vdW-DF2 gives SrCaF4 (space group I41/amd) a volume of 16 A^3/atom. DFT (PBEsol) predicts that orthorhombic NaLaPbSeTe2 (space group Cmcm) has a volume of 30 A^3/atom. OFR2 predicts that Pd2AgSn (space group P4/mmm) has a volume of 17 A^3/atom. hybrid DFT (HSE06) gives FrAgF5 (space group C2/m) a volume of 20 A^3/atom. DFT (PBEsol) predicts that zinc-blende indium antimonide (-1% uniaxial strain along [110]) has a volume of 34 A^3/atom. In the lab, unstrained InSb (F-43m) shows a volume of 33.85 Å³/atom (diffraction). AM05 gives Ta2MoO8 (space group Cmm2) a volume of 14 A^3/atom. PET-OMat-S (machine-learned potential) predicts that tetragonal MoZrN (space group P4/nmm) (-0.5% uniaxial strain along [110]) has a volume of 14 A^3/atom. r2SCANh predicts that cubic InIrZrMg (space group F-43m) (-1.5% biaxial strain in the (001) plane) has a volume of 18 A^3/atom. DFT (r2SCAN) predicts that cotunnite-type calcium fluoride has a volume of 12 A^3/atom. In experiments on CaF2 (Fm-3m), the volume is 13.59 Å³/atom (298 K, diffraction). DFT-LDA predicts that H4GeNCl3 (space group R3) (at 0.5 GPa) has a volume of 15 A^3/atom. DFT (PBEsol) gives tetragonal NiFe2Cr (space group P4/mmm) (at 2.5 GPa) (remark: doubtful) a volume of 11 A^3/atom. PET-OMAD-S (machine-learned potential) gives Cu3TiS2Te2 (space group Cmm2) a volume of 22 A^3/atom.